{"formula": "rock-salt YN", "case": "[001] axis strained uniaxially by +1.5%", "xc": "GW (G0W0 from HSE06)", "theoretical band-gap energy [eV]": 1.1, "observed": "unstrained YN (Fm-3m): band gap 1.5 eV"}
{"formula": "Rb₂NaP", "sg": "P6₃/mmc, no. 194", "xc": "HLE17", "theoretical band-gap energy [eV]": 0.9}
{"formula": "MnPt₇", "sg": "Fm-3m, no. 225", "xc": "PBEsol", "remark": "not the ground state", "theoretical band-gap energy [eV]": 0.0}
{"formula": "Ti₄SSe₇", "sg": "P3m1, no. 156", "xc": "SOGGA11", "theoretical band-gap energy [eV]": 0.0}
{"formula": "Cs₂ThCl₅I", "sg": "I4mm, no. 107", "xc": "HISS", "theoretical band-gap energy [eV]": 5.5}
{"formula": "cristobalite-type BAsO₄", "sg": "I-4, no. 82", "case": "ε_biax = -1.2% in the (110) plane", "xc": "GW (G0W0 from r²SCAN)", "theoretical band-gap energy [eV]": 8.0}
{"formula": "MgZnHfTiN₄", "sg": "P2/m, no. 10", "case": "(001) plane strained biaxially by +2.4%, remaining dimensions unchanged", "xc": "HSE06", "theoretical band-gap energy [eV]": 1.8}
{"formula": "Sr₄Te₂BrCl₃", "sg": "Cm, no. 8", "xc": "LDA", "theoretical band-gap energy [eV]": 2.8}
{"formula": "Cd5HgTe6", "sg": "P31m", "xc": "LDA", "theoretical band-gap energy [eV]": 0.2}
{"formula": "K₃AuSeS", "sg": "R3c, no. 161", "xc": "HSE06", "theoretical band-gap energy [eV]": 3.3}
{"formula": "In₂NAs", "sg": "P-4m2, no. 115", "xc": "HSE06", "theoretical band-gap energy [eV]": 0.0}
{"formula": "AgSn2Sb", "sg": "R-3m", "xc": "HSE06", "theoretical band-gap energy [eV]": 0.0}
{"formula": "Ca₄PCl₅", "sg": "C2/m, no. 12", "case": "[100] axis strained uniaxially by -2%", "xc": "HSE06", "theoretical band-gap energy [eV]": 2.9}
{"formula": "wurtzite InP", "sg": "P63mc", "case": "+0.5% uniaxial strain along [1-100]", "xc": "B3PW91", "theoretical band-gap energy [eV]": 1.6, "observed": "InP (P63mc): band gap 1.42 eV (nanostructure, 300 K, photoluminescence)"}
{"formula": "In₂Ga₅N₇", "sg": "R3m, no. 160", "xc": "HSE06", "theoretical band-gap energy [eV]": 1.4}
{"formula": "La₃InO", "sg": "P4/mmm, no. 123", "xc": "LAK", "remark": "doubtful: it relaxed to a cell whose proportions differ from the given one's by over 8%", "theoretical band-gap energy [eV]": 0.0, "observed": "La3InO (perovskite, Pm-3m): band gap 0 eV (a metal, no gap)"}